Simulation summary

Formula; Space group; Case; Theory; Remark; Result; experiment
Ba2YInTe5; No. 36; -; rev-vdW-DF2; -; theoretical band-gap energy 0.60 eV; band gap = 1.36 eV (powder, diffuse reflectance)
defect chalcopyrite cadmium thiogallate; -; -; SCAN; -; enthalpy of formation -0.81 eV atom⁻¹; -
chromium germanium carbide MAX phase; No. 194; -; r²SCAN; -; cohesion energy 4.65 eV atom⁻¹; -
FeAl2O4 (iron aluminate); No. 227; -; HSE06+D3; "D3 may have made this false; near a switch in D3"; bulk elastic modulus 217 GPa; bulk modulus = 210.3 GPa (hercinite, adiabatic)
ScCu2; No. 139; -; HSE; -; "lattice parameter a 3.299 Å; lattice constant c 8.406 Å"; -
rock-salt KBr; Fm-3m; -; HSE06+D3; -; "c33 46.6 GPa; c44 4.8 GPa; c66 4.8 GPa"; C44 = 5.1 GPa (NaCl structure, 298 K, adiabatic)
tetragonal Heusler Rh2FeSn; -; -; vdW-DF3-opt2; -; "spin moment at the Rh site 0.38 μB; spin moment at the Fe site 3.09 μB"; -
hashemite (barium chromate); -; geometry: r2SCAN; HSE06 with spin-orbit coupling; -; theoretical band-gap energy 4.39 eV; band gap = 2.63 eV